Crystal	Symmetry	Case	experiment	Method	Remark	Result
MgScAu2Si2(11-20) surface	P-6m2	8.4 Å film	-	DFT-r2SCAN	-	surface energy per unit area 1.40 J/m^2
Rb2Hg2SnI4	I4/mmm	-	-	DFT-PBEsol	-	computed band gap 0.00 eV
Cs2InCrI6	Fm-3m	-	-	TPSS	not the ground state; doubtful: it includes the strain energy of another functional's geometry	E_form -1.00 eV/atom
Fe4PdNi7	Cmmm	-	-	DFT-HSE06	-	net spin moment 1.50 μ_B/atom
α-molybdenum diboride	P6/mmm	substitutional Lu impurity at the Mo site, 12.5% Lu	-	MS0	-	D(E) averaged from about 0.4 eV below to about 0.4 eV above EF 0.422 states/eV per atom
Sn4AsTe2S	P2/m	neutral Sn interstitial, 32-atom cell	-	DFT-r2SCAN	-	maximum host-atom displacement Δr_max 0.622 Å
Fe2CoAuN	P4/mmm	-	-	PET-OMat-S (machine-learned potential)	-	cell volume per atom 11.5 Å³/atom
HfTiMoPd	P4mm	(110) surface, 4.6 Å film	-	DFT-HSE06	doubtful: it includes the strain energy of another functional's geometry	surface energy per unit area 2.09 J/m^2
Cs4Sb2O5	Cm	-	-	WC	-	computed widest gap in the density of states around EF 2.837 eV; computed energy gap between occupied and unoccupied states 2.837 eV
RuRh2Pt(110) surface	P4mm	3.8 Å film	-	DFT-r2SCAN	-	workfunction 5.37 eV
MgCd7SSe7	P3m1	Zn substituting for Cd (site 6 of 7), 1 in 21	-	PET-OMat-S (machine-learned potential)	-	energy of substitution -0.12 eV
Zr2TiS2Se4	P3m1	neutral F interstitial, 36-atom cell, from the pure elements	-	rVV10	-	defect formation energy -2.09 eV
Al7P3As4	R3m	substitutional Ge impurity at the Al site (site 2 of 7), 1 in 21	-	DFT-PBEsol	-	energy of substitution 1.76 eV
Hf5Zn3	P4/mmm	neutral vacant Hf site (14-fold site), 32-atom cell, Hf-rich	-	MS-B86bl	doubtful: it includes the strain energy of another functional's geometry	defect formation energy 1.97 eV
Ca2CoCuO4	Cmmm	-	-	DFT-r2SCAN	doubtful	mean nearest-neighbour (NN) distance of cobalt for a coordination number of 2 1.908 Å
K2ThAu2Te4	C2/m	substitutional Se impurity at the Te site (next to 2 Au), 1 in 16	-	DFT-HSE06	-	computed widest gap in the density of states around EF 1.431 eV; computed energy gap between occupied and unoccupied states 1.431 eV
Y5S6(010) surface	C2/m	17.3 Å film	-	MS1	-	workfunction 2.66 eV
scandium orthoniobate	Pnc2	-	ScNbO4 (monoclinic wolframite-type, P2/c): band gap = 4.8 eV (powder, UV-vis diffuse reflectance)	vdW-DF-cx	-	computed widest gap in the density of states around EF 3.366 eV; computed energy gap between occupied and unoccupied states 3.366 eV
BaSrAu4(11-20) surface	P6/mmm	9.5 Å film	-	PET-OMat-S (machine-learned potential)	-	surface energy per unit area 0.57 J/m^2
K3NaZn2Sn2	Pm	neutral H interstitial, 32-atom cell, from the pure elements	-	PBEsol+D3(BJ)	doubtful: it includes the strain energy of another functional's geometry	defect formation energy 0.26 eV
CrCo5As	P4/mmm	-	-	DFT-r2SCAN	doubtful	cell length a 3.633 Å; lattice constant c 6.197 Å
Te2As2S	P-1	-	-	rVV10	-	cell volume per atom 29.4 Å³/atom
Na2ThF6	P-31m	-	-	DFT-PBEsol	-	G_VRH 18.49 GPa; E_Hill 47.97 GPa; C11 53.63 GPa; C12 25.61 GPa; C13 35.32 GPa
Ni2ZrGe2	P4/nmm	substitutional Al impurity at the Ge site (5-fold site), 1 in 16	-	rev-vdW-DF2	doubtful: it includes the strain energy of another functional's geometry	energy of substitution 0.25 eV